Zn5S3SeTe [Imm2], (100) surface, 4.0 Å film by DFT (PBE) → surface formation energy 0.24 J/m2
rucklidgeite (PbBi₂Te₄), neutral copper interstitial defect (Cuᵢ), 28-atom simulation cell, with respect to the elemental phases by r2SCAN meta-GGA (remark: doubtful: it includes the strain energy of another functional's geometry) → defect formation energy 1.11 eV
trigonal Pb₃S₂Se (112̄0) surface [No. 164], thickness t = 8.4 Å by LAK (remark: doubtful: it includes the strain energy of another functional's geometry) → surface formation energy 0.23 J/m2
VN [F-43m], (110) surface, 10.8 Å film by DFT-LDA → N(E) within ~0.2 eV of EF 0.812 states/eV per atom
orthorhombic GaN (gallium(III) nitride) [No. 36], zinc substituting for gallium (Zn_Ga), 1-in-16 doping, with -1.2% equibiaxial strain parallel to (112̄0) by DFT-LDA → calculated widest band gap in the vicinity of the Fermi level 2.070 eV, calculated energy gap between occupied and unoccupied states 0.000 eV [experiment: undoped GaN (P63mc): band gap 3.39 eV (300 K)]
monoclinic Cd₂Sn₂AsP₃ [No. 5], indium substituting for cadmium (In_Cd), 1 out of 8 by r2SCAN meta-GGA (remark: doubtful) → substitution energy E_sub 0.49 eV
monoclinic GaInO₃ [No. 8] by AM05 (remark: doubtful: this method may have relaxed the cell to another structure than the given one) → calculated energy band gap 1.34 eV [experiment: GaInO3 (β-Ga2O3 type, C2/m): band gap 3.3 eV (approximate)]
monoclinic KO3Cl [P21/m], (010) surface, 5.6 Å film by PBE0@PBE → calculated direct gap Eg,dir 7.756 eV [experiment: bulk KO3Cl (P21/m): band gap 8.0 eV (reflection and photoemission yield spectra)]
trigonal In₃AsSb₂ (101̄0) surface [No. 164], thickness t = 3.5 Å by DFT (PBEsol) (remark: doubtful) → N(E) within ~0.2 eV of EF 0.444 states/eV per atom
YSc3AlGaN6 [C2] by DFT-LDA (remark: doubtful: it includes the strain energy of another functional's geometry) → mixing enthalpy with respect to C2 YSc₄GaN₆ and C2 YAl₄GaN₆ 36.02 meV per atom
BN, sheet by HSE06 hybrid DFT → calculated energy band gap 5.63 eV
InWO3 [Pm-3m] by RPBE (remark: doubtful) → N(E) within ~0.4 eV of EF 0.256 states/eV per atom
Ga2PSb [Pmc21] by DFT (PBE) → Debye temperature derived from elastic moduli 310.2 K
L12 PdAu3 [Pm-3m], (111) surface, 9.5 Å film by vdW-DF2 (remark: doubtful: the reference from which the result counts may be unsound) → surface formation energy 0.89 J/m2
YTiSi [P4/nmm], V substituting for Ti, 12.5% V by DFT (PBEsol) → N(E) within ~0.4 eV of EF 1.061 states/eV per atom, spin polarisation of the electronic states near the Fermi level -1.23 %, net μ_spin per cell 0.211 μB, maximum local spin moment 0.175 μB
trigonal CaGaGeH (112̄0) surface [No. 156], thickness t = 4.2 Å by revPBE (remark: doubtful: it includes the strain energy of another functional's geometry) → surface formation energy 0.62 J/m2